Computed values

| Formula | Space group | Functional | Volume [Å³ per atom] | experimental value |
|---|---|---|---|---|
| rhombohedral Th2RuCl2 | No. 166 | r2SCAN+rVV10 | 27.6 | - |
| orthorhombic Ag$_8$SiS$_6$ | - | r²SCAN | 19.8 | volume = 19.59 Å³/atom (diffraction) |
| monoclinic ordered YTe0.25Se0.25S0.5 | P2/m | r²SCAN | 23.9 | - |
| SrZnIn$_2$Sn | I4mm | r²SCAN | 26.6 | - |
| Li$_2$La$_2$Sb$_2$S | I4/mmm | r2SCAN+rVV10 | 27.0 | - |
| Ba$_2$AgAu$_4$Ge$_3$ | P-4m2 | r²SCAN | 23.1 | - |
| ScIr$_4$B$_4$ | P4$_2$/nmc | r²SCAN | 11.6 | - |
| ScMn$_4$B$_4$ | P4$_2$/n | r²SCAN | 10.3 | - |
| Sc4Ni3Ir | Pmmm | r²SCAN | 15.9 | - |
| Li3SrP2 | C2/m | r²SCAN | 18.3 | - |
| Ag$_5$CrBr$_8$ | Cmmm | r2SCAN+U+rVV10 | 25.9 | - |
| La$_{12}$CuIn$_3$ | P4/mmm | r²SCAN | 31.9 | - |
| HfCoNi$_2$ | P4/mmm | r²SCAN | 12.6 | - |
| Cs$_3$RbTc$_2$O$_8$ | C2/m | r²SCAN | 22.3 | - |
| Sc$_4$Ge$_2$Sb | I-42d | r²SCAN | 21.2 | - |
| CoPd$_3$Te$_8$ | C2/m | r2SCAN+rVV10 | 24.0 | - |
| TlH$_2$Cl$_3$ | C2/c | r²SCAN | 22.9 | - |
| NbCrCo | Imma | r²SCAN | 13.4 | - |
| MnSn3(PO4)4 | Pm | r2SCAN+U | 13.1 | - |
| Ho4RhCd | F-43m | r²SCAN | 25.4 | - |
| SrPtS$_3$ | Pnma | r²SCAN | 20.7 | - |
| Nb$_3$SnB$_2$ | P6$_3$/mmc | r²SCAN | 15.0 | - |
| Ca$_4$AuZn$_2$ | I4/mmm | r²SCAN | 27.5 | - |
| FeCoP$_2$ | P2$_1$/m | r²SCAN | 11.2 | - |